[PBE] Nd3Te4 (space group I-43d): volume = 31.0 Å³ per atom [experiment: volume 29.95 Å³/atom (diffraction)]
[r²SCAN+rVV10] spinel ZFO (space group Fd-3m): cohesive energy = 4.96 eV per atom
[revPBE] cubic potassium niobium oxide: lattice constant a = 4.050 Å [experiment: a = 4.021 Å (cubic perovskite)]
[PBEsol] NaCl-type lithium iodide (remark: of the electrons alone, at long wavelengths): refractive index = 2.08, birefringence = 0.000 [experiment: refractive index 1.96 (NaCl type, single crystal, at 470 nm)]
[optB86b-vdW] In4Ba5Te4S7 (space group Imm2): calculated least direct gap = 1.19 eV [experiment: band gap 2.13 eV (optical absorption edge)]
[HSE06] Mg3Sb2 (space group P-3m1): calculated band gap = 0.57 eV [experiment: band gap 0.82 eV (0 K)]
[r²SCAN] holmium ferrite perovskite (remark: in its own antiferromagnetic order; 4f moments left out): net magnetic moment = 0.00 μB per atom [experiment: saturation moment per atom 0.0082 μB (orthoferrite, in a saturating field, weak ferromagnetic moment of canted antiferromagnet)]
[revPBE+D3] ErPdSb (space group F-43m): isotropic shear modulus = 51.2 GPa, isotropic Young's modulus = 132 GPa, isotropic Poisson's ratio = 0.287, elastic constant C11 = 165 GPa, elastic constant C12 = 72.5 GPa, elastic constant C13 = 72.5 GPa [experiment: Young's modulus 123 GPa (half-Heusler, polycrystal, PEM)]
[PBE+D3] CuCaP2O7 (space group P2_1/c): formation energy = -2.21 eV per atom
[HSE06] beryllium dibromide (space group Ibam): volume = 35.3 Å³ per atom [experiment: volume 26.77 Å³/atom (diffraction)]
[vdW-DF-cx] pyrite-type manganese ditelluride: lattice constant a = 6.454 Å [experiment: a = 6.951 Å (pyrite)]
[PBE+D3] chalcopyrite silver aluminum disulfide (space group I-42d): lattice constant a = 5.679 Å, lattice constant c = 10.330 Å [experiment: a = 5.707, c = 10.28 Å (chalcopyrite, 298 K)]
[r²SCAN+rVV10, corrected for spin-orbit coupling] AgPdI3O9 (space group P-1): calculated band gap = 1.77 eV
[B3LYP] TlInP2Se6 (space group P-1) (remark: it relaxed far from the starting structure): calculated band gap = 2.62 eV
[LDA] perovskite KZnF3 (space group Pm-3m): electronic permittivity = 2.46 [experiment: electronic permittivity 2.17 (single crystal, infrared reflectivity at room temperature)]
[HSEsol] half-Heusler SnPtMn (space group F-43m): volume = 19.8 Å³ per atom [experiment: volume 20.47 Å³/atom (diffraction)]
[PBE] hcp thulium (remark: 4f moments left out): spin moment of Tm = 0.00 μB [experiment: ordered moment 7 μB (hexagonal, for Tm, neutron diffraction)]
[optB88-vdW] VNaSi2O6 (space group C2/c): bulk modulus = 115 GPa [experiment: bulk modulus 114.7 GPa (single crystal, single-crystal XRD in diamond-anvil cell to 11 GPa)]
[vdW-DF-cx] hexagonal perovskite Ta4Ba5O15: calculated band gap = 3.06 eV [experiment: band gap 3.9 eV (layered perovskite type, powder)]
[revPBE+D3] V5Si3 (space group I4/mcm): volume = 12.2 Å³ per atom [experiment: volume 13.21 Å³/atom (diffraction)]
[r²SCAN+rVV10] La2S3 (space group Pnma): cohesive energy = 6.08 eV per atom [experiment: La2S3 (phase not stated): cohesive energy 6.04 eV per atom (heats of formation)]
[revPBE+D3] enargite-type copper(I) tetrathiophosphate: lattice constant a = 7.098 Å, lattice constant b = 6.206 Å, lattice constant c = 5.990 Å [experiment: a = 7.289, b = 6.334, c = 6.083 Å (single crystal, 296 K, single-crystal XRD, on the paper's own axes)]
[optB88-vdW] alpha-molybdic oxide (space group Pnma): formation energy = -2.12 eV per atom [experiment: formation enthalpy -180.3 kcal/mol (orthorhombic MoO3 type, 298 K)]
[B3LYP] B2 cobalt monoaluminide (space group Pm-3m): formation energy = -0.55 eV per atom [experiment: formation enthalpy -26 kcal/mol (298 K)]
[r²SCAN+D3] rutile-type ferrous fluoride (remark: D3 may have made this false): elastic constant C33 = 188 GPa, elastic constant C44 = 36.3 GPa, elastic constant C66 = 83.7 GPa [experiment: C33 173.2 GPa (298 K)]
[r²SCAN+D4] ZrCa3Si2O9 (space group P2_1/c): lattice constant a = 7.358 Å, lattice constant b = 10.152 Å, lattice constant c = 10.398 Å, cell angle β = 91.07 degrees
[revTPSS] Ho2Ba3P4S16 (space group Pbcn): volume = 25.1 Å³ per atom [experiment: volume 24.58 Å³/atom (293 K, diffraction)]
[LDA] α-niobium(IV) oxide (space group I4_1/a): volume = 11.3 Å³ per atom [experiment: volume 11.68 Å³/atom (diffraction)]
[PBE+D3] vacancy-ordered double perovskite cesium hexabromotellurate (space group Fm-3m): formation energy = -1.13 eV per atom
[revTPSS] caesium hydroxide (space group Cmc2_1): formation energy = -1.22 eV per atom [experiment: CsOH (II): formation enthalpy -407 kJ/mol]
[r²SCANh] CuSe3Br (space group Pmna): bulk modulus = 21 GPa
[r²SCAN] α-caesium chloride: highest phonon at Γ with LO-TO splitting = 157 cm⁻¹, LO phonon at Γ = 157 cm⁻¹ [experiment: zone-centre LO phonon 165 cm⁻¹ (CsCl type, infrared reflectivity oscillator fit)]